vdW-DF-cx predicts that TiNbAl6 (Cmme, orthorhombic) (pressure: 8 GPa) has a theoretical band gap of 0.00 eV.
LDA gives ordered Pb2Cu2Te0.5S0.5Se2 (P-1, triclinic) (+2.4% biaxial strain parallel to (100), zero out-of-plane strain) (remark: doubtful: the gap is so narrow that the bands may be crossed or inverted) a theoretical band gap of 0.03 eV.
PBEsol gives BaTiS4 (C2/c, monoclinic) a theoretical band gap of 1.26 eV.
HISS predicts that MoO3 (P6/mmm, hexagonal) has a theoretical band gap of 0.00 eV. In experiments on MoO3 (orthorhombic alpha-MoO3, Pnma), the band gap is 3.2 eV.
r²SCAN predicts that MgLu3Rh3Cu2 (Amm2, orthorhombic) has a theoretical band gap of 0.00 eV.
PBEsol gives Cs3Ag3As2 (R-3m) a theoretical band gap of 1.36 eV.
HSE06 gives LuN2 (Fm-3m) a theoretical band gap of 0.00 eV.
HSE06 gives In6BAsP2Sb4 (Cm, monoclinic) a theoretical band gap of 0.17 eV.